DFT results

| Compound | Space group | experiment | Method | Theoretical band gap Eg [eV] |
|---|---|---|---|---|
| VNbCSn | P-6m2 | - | HSE06 hybrid DFT | 0.00 |
| Ti3S2Se4 | P-3m1 | - | r²SCAN+rVV10 | 0.00 |
| β-Sn | I41/amd | band gap 0 eV (a metal, no gap) | vdW-DF3-opt2 | 0.00 |
| In3AlSb4 | I-42m | - | r²SCAN+D3(BJ)-ATM | 0.59 |